According to PBEsol+D3, Cu substituting for Zn (next to 1 S and 3 Se) in Cd2ZnSSe2 [Cm] (16.7% Cu) (remark: doubtful: the moment doesn't fit the electron count, so bands are partly filled on this k-mesh) has a theoretical widest gap near the Fermi level of 0.733 eV and a theoretical gap between filled and empty levels of 0.000 eV. At the vdW-DF-cx level, a neutral Sn vacancy (site 1 of 2) in Cu$_2$Cd$_3$Sn$_3$O$_8$ [C2] (simulation box of 32 atoms) shows a theoretical widest gap near the Fermi level of 0.409 eV and a theoretical gap between filled and empty levels of 0.409 eV. According to DFT (PBE), Cd$_{18}$TeSe$_{17}$ [R3m] has a theoretical widest gap near the Fermi level of 0.514 eV and a theoretical gap between filled and empty levels of 0.514 eV. According to HSE06 hybrid DFT, Cl substituting for O (site 2 of 3) in Te2GeO6 [P21/c] (1 in 24) has a theoretical widest gap near the Fermi level of 1.946 eV, a theoretical gap between filled and empty levels of 1.921 eV, a net spin moment of the cell of 1 μB and a largest spin moment on one atom of 0.133 μB. According to DFT-LDA, beta-silicon nitride has a theoretical widest gap near the Fermi level of 3.986 eV and a theoretical gap between filled and empty levels of 3.986 eV. Experimentally, Si3N4 (amorphous) has a band gap of 5.0 eV (stoichiometric). At the HSE06@PBE level, Pb substituting for Li in ilmenite-type LiNbO3 [R-3] (1 in 8) shows a theoretical widest gap near the Fermi level of 3.186 eV, a theoretical gap between filled and empty levels of 0.810 eV, a net spin moment of the cell of 0.999 μB and a largest spin moment on one atom of 0.327 μB. Experiment gives undoped LiNbO3 (R3c) an optical gap of 3.85 eV (optical absorption). At the HSE06@PBE level, B4 magnesium oxide shows a theoretical widest gap near the Fermi level of 5.069 eV and a theoretical gap between filled and empty levels of 5.069 eV. Experiment gives MgO (Fm-3m) a band gap of 7.8 eV. At the PBE0@PBE level, Ge at the Sn position in CdI2-type tin diselenide (1-in-9 replacement) shows a theoretical widest gap near the Fermi level of 1.512 eV and a theoretical gap between filled and empty levels of 1.512 eV. When undoped SnSe2 (P-3m1) is measured, the band gap is 1.02 eV. At the HSE06@PBE level, tantala [Cmmm] shows a theoretical widest gap near the Fermi level of 3.950 eV and a theoretical gap between filled and empty levels of 3.950 eV. Experiment gives Ta2O5 (phase not stated) a band gap of 3.85 eV (crystalline). According to HSE06@PBE, N at the O position (site 1 of 2) in ordered Ga$_{1.5}$Al$_{0.5}$O$_3$ [R3] (doped with 16.7% nitrogen) (remark: doubtful) has a theoretical widest gap near the Fermi level of 2.042 eV. Experimentally, Ga1.5Al0.5O3 (alloy, monoclinic beta, C2/m) has a band gap of 5.15 eV (film, XPS energy loss onset). At the HSE06@PBE level, N substituting for O (3-fold site) in monoclinic HfO2 [P21/c] (6.25% N) shows a theoretical widest gap near the Fermi level of 2.732 eV, a theoretical gap between filled and empty levels of 2.196 eV, a net spin moment of the cell of 1 μB and a largest spin moment on one atom of 0.253 μB. Measurements on undoped HfO2 (monoclinic, P21/c) find a band gap of 6.0 eV (approximate). According to DFT-LDA, GaN [P63mc] (under +4.5% of biaxial strain in the (0001) plane) has a theoretical widest gap near the Fermi level of 1.219 eV and a theoretical gap between filled and empty levels of 1.219 eV. In the lab, unstrained GaN (wurtzite, P63mc) shows a band gap of 3.42 eV (300 K). At the r2SCAN meta-GGA level, Bi at the Se position in ordered W$_{0.5}$Mo$_{0.5}$Se$_{0.5}$Te$_{1.5}$ [P3m1] (1-in-4 replacement) shows a theoretical widest gap near the Fermi level of 0.504 eV and a theoretical gap between filled and empty levels of 0.000 eV. At the r2SCAN meta-GGA level, a neutral Nb vacancy in perovskite-type RbNbO3 [Amm2] (30-atom cell) shows a theoretical widest gap near the Fermi level of 1.622 eV and a theoretical gap between filled and empty levels of 1.565 eV. At the HSE06@PBE level, a neutral O vacancy (next to 1 Hf and 1 Zr) in ordered Hf$_{0.75}$Zr$_{0.25}$O$_2$ [I-42m] (simulation box of 24 atoms) shows a theoretical widest gap near the Fermi level of 3.486 eV and a theoretical gap between filled and empty levels of 2.109 eV. At the optB88-vdW level, ordered PbS$_{0.5}$Se$_{0.5}$ [R-3m] shows a theoretical widest gap near the Fermi level of 0.525 eV and a theoretical gap between filled and empty levels of 0.525 eV. In experiments on PbS0.5Se0.5 (alloy, Fm-3m), the band gap is 0.33 eV (300 K). According to HSE06@PBE, Al3AsSb2 [Imm2] has a theoretical widest gap near the Fermi level of 1.562 eV and a theoretical gap between filled and empty levels of 1.562 eV. According to RPBE, TlGaTeSe [Ama2] has a theoretical widest gap near the Fermi level of 0.600 eV and a theoretical gap between filled and empty levels of 0.600 eV. At the DFT (PBEsol) level, O substituting for N (next to 3 Sn) in Sn3Ge3N8 [R3] (1 in 16) shows a theoretical widest gap near the Fermi level of 0.421 eV and a theoretical gap between filled and empty levels of 0.000 eV. At the HSE06 hybrid DFT level, Ge at the Si position (site 3 of 3) in PbSiC$_2$ [P3m1] (1-in-12 replacement) shows a theoretical widest gap near the Fermi level of 0.668 eV and a theoretical gap between filled and empty levels of 0.668 eV. According to HSEsol, neutral interstitial O in ordered Sc$_{0.5}$Al$_{0.5}$N [R-3m] (simulation box of 28 atoms) has a theoretical widest gap near the Fermi level of 2.307 eV and a theoretical gap between filled and empty levels of 2.307 eV. At the DFT (PBE) level, neutral interstitial Sn in ordered Sn$_{0.2}$Si$_{0.8}$C [P3m1] (simulation box of 30 atoms) shows a theoretical widest gap near the Fermi level of 0.432 eV and a theoretical gap between filled and empty levels of 0.432 eV. At the HSE06@PBE level, a neutral As-on-Al antisite (next to 4 P) in ordered In$_{0.5}$Al$_{0.5}$P$_{0.75}$As$_{0.25}$ [Amm2] (simulation box of 32 atoms) shows a theoretical widest gap near the Fermi level of 0.821 eV and a theoretical gap between filled and empty levels of 0.821 eV. According to HSE06@PBE, a neutral Te vacancy (site 4 of 4) in ordered GeS$_{0.2}$Te$_{0.8}$ [Cm] (simulation box of 30 atoms) (remark: doubtful) has a theoretical widest gap near the Fermi level of 0.352 eV.